Simulation summary

PBE gives Ga3PAs2 (P3m1) a mean atomic volume of 23.0 Å3/atom.
PBEsol predicts that Pb₈AuLiRh₂ (P422) has a mean atomic volume of 22.7 Å3/atom.
PBE predicts that In₆P₄SbAs (C2) has a mean atomic volume of 28.5 Å3/atom.
PBEsol gives zinc-blende indium nitride a mean atomic volume of 15.5 Å3/atom. As measured, InN (P63mc) has a volume of 15.39 Å³/atom (diffraction).
PBEsol gives GaAl₃Sc₄O₁₂ (R3) a mean atomic volume of 10.2 Å3/atom.
PBE predicts that Ag₃Mg (Imm2) has a mean atomic volume of 18.1 Å3/atom. In experiments on Ag3Mg (Pm-3m), the volume is 17.34 Å³/atom (diffraction).
PBE+D3(BJ) predicts that Sb4Se3Te3 (C2/m) has a mean atomic volume of 29.2 Å3/atom.
PBE predicts that MgCdSe2O8 (C2/m) has a mean atomic volume of 13.9 Å3/atom.
SevenNet-l3i5 (machine-learned potential) gives iron(II) oxide (P4₂/mmc) (remark: not the ground state) a mean atomic volume of 12.7 Å3/atom. In the lab, FeO (R-3m) shows a volume of 10.07 Å³/atom (8 K, diffraction).
r²SCAN gives Zn₂BeS₂Se (P3m1) a mean atomic volume of 18.9 Å3/atom.
PBE predicts that TiTaRu2 (Fm-3m) has a mean atomic volume of 15.3 Å3/atom.
PBEsol gives hafnium nitride (P6₃/mmc) a mean atomic volume of 11.4 Å3/atom. Measurements on HfN (Fm-3m) find a volume of 11.53 Å³/atom (diffraction).